DFT results

When FeV5 (P4/mmm) (with the lattice vectors of Ta5Fe) is calculated with DFT (r2SCAN) (remark: doubtful), the calculated bandgap is 0.00 eV.
We ran r²SCAN50+SOC on TaLi7O6 (R3) (uniaxial [0001] strain of -2.4%) and found that its calculated bandgap is 9.45 eV.
When Ge2Si (Imm2) (-4.5% axial strain along [001] at fixed cross-section) is calculated with DFT (LDA), the calculated bandgap is 0.00 eV.
Measurements on NiTa2 (C16, I4/mcm) find a band gap of 0 eV (a metal, no gap). We ran DFT (LDA) on NiTa2 (Fmmm) and found that its calculated bandgap is 0.00 eV.
When Mg2Hg2ZnS5 (R3m) (-0.75% biaxial strain in the (11-20) plane) is calculated with hybrid DFT (HSE06), the calculated bandgap is 1.49 eV.
When unstrained ZnO (wurtzite, P63mc) is measured, the band gap is 3.44 eV (low temperature). We ran DD-r²SCANH on wurtzite ZnO (P6_3mc) ((11-20) biaxial strain, ε = -0.8%) and found that its calculated bandgap is 2.82 eV.
We ran DFT (LDA) on Cd2STe (R-3m) (at 2 GPa) and found that its calculated bandgap is 0.00 eV.
We ran hybrid DFT (HSE06) on MgNaAs (P4/nmm) and found that its calculated bandgap is 1.79 eV.
We ran hybrid DFT (HSE06) on AgLi3Cl4 (R3m) ((0001) biaxial strain, ε = -1%) and found that its calculated bandgap is 4.21 eV.
We ran r²SCAN+D4 on ZnHgMgSe3 (P3m1) (ε_biax = -3% in the (11-20) plane, all other strains zero) and found that its calculated bandgap is 0.85 eV.
As measured, unstrained GaTaO4 (P2/c) has a band gap of 4.61 eV (powder, diffuse reflectance). We ran DD-RSH-CAM on GaTaO4 (Cmmm) (+1% uniaxial strain along [010]) and found that its calculated bandgap is 4.61 eV.
When Pd2Nb (Immm) ((100) biaxial strain, ε = -2%) is calculated with DFT (r2SCAN), the calculated bandgap is 0.00 eV.
We ran DFT-PBEsol on InTl3K2Br6 (C2) (ε_biax = +1.5% in the (001) plane, all other strains zero) and found that its calculated bandgap is 2.39 eV.
When Zr3HfO8 (C222) (with the lattice vectors of HfTi3O8) is calculated with ωB97X, the calculated bandgap is 11.08 eV.
We ran DFT (r2SCAN) on CuNiCa (Imma) and found that its calculated bandgap is 0.00 eV.
Measurements on Ga2Te5 (I4/m) find a smallest direct gap of 1.36 eV (film, optical absorption corrected for scattering). When Ga2Te5 (I4/m) (uniaxial [100] strain of +0.75%) is calculated with DFT (LDA), the calculated bandgap is 0.75 eV.
We ran DFT (r2SCAN) on Zr4CN (Cmmm) ((010) biaxial strain, ε = -2%) and found that its calculated bandgap is 0.00 eV.
We ran rVV10 on Bi2Au2O2SSe (P4mm) (remark: doubtful: the gap is so narrow that the bands may be crossed or inverted) and found that its calculated bandgap is 0.10 eV.
When MoWTa2 (F-43m) is calculated with hybrid DFT (HSE06), the calculated bandgap is 0.00 eV.
When AlB2N3 (Cm) (ε_biax = +2% in the (001) plane, all other strains zero) is calculated with DFT (LDA), the calculated bandgap is 2.64 eV.
When Y3H3I2ClBr3 (Cm) is calculated with HISS+SOC, the calculated bandgap is 4.67 eV.
When ZnGeS2 (R3m) is calculated with hybrid DFT (HSE06), the calculated bandgap is 1.83 eV.
When PbSn3Cs4Sb4 (P3m1) is calculated with evGW@r²SCAN, the calculated bandgap is 0.32 eV.
We ran r²SCAN+D4 on In4As2PSb (I-4) and found that its calculated bandgap is 0.23 eV.